Calculated properties

InAlO3 (Pnma), (100) surface, 5.2 Å film; r2SCAN; calculated minimum direct energy gap: 2.074 eV
orthorhombic In4GaN5 (100) (Imm2), 5.2 Å slab; HSEsol; calculated minimum direct energy gap: 1.492 eV; vs experiment: Ga0.2In0.8N (alloy, P63mc): band gap = 0.98 eV (film, 10 K, photoluminescence)
rhombohedral ZnSnF6 (10-10) (R-3), 7.6 Å slab; sX-LDA; calculated minimum direct energy gap: 4.331 eV
monoclinic CsRbBi2S4 (100) (C2), 19.6 Å slab; PBEsol; calculated minimum direct energy gap: 1.800 eV
monoclinic Cd3HgS3Se (Cm); r2SCAN+D4; calculated minimum direct energy gap: 0.885 eV
orthorhombic Ag2SnTiS4 (110) (Pmn21), 10.5 Å slab; PBEsol; calculated minimum direct energy gap: 1.382 eV
orthorhombic Al2GaPAs2 (010) (Imm2), 11.9 Å slab; HSE06@PBE; calculated minimum direct energy gap: 2.321 eV
monoclinic ZnWO4 (P21/c); HISS; calculated minimum direct energy gap: 2.743 eV
tetragonal RbClF (001) (I4/mmm), 9.2 Å slab; HSE06; calculated minimum direct energy gap: 4.971 eV
trigonal RaCd2Sb2 (10-11) (P-3m1), 11.1 Å slab; r2SCAN+SOC; calculated minimum direct energy gap: 0.891 eV
LuCoO3 perovskite (100) (Pnma), 8.1 Å slab; HSE06; calculated minimum direct energy gap: 2.704 eV
tetragonal Cd5S2Se3 (I-4m2); r2SCAN+D3(BJ); calculated minimum direct energy gap: 1.210 eV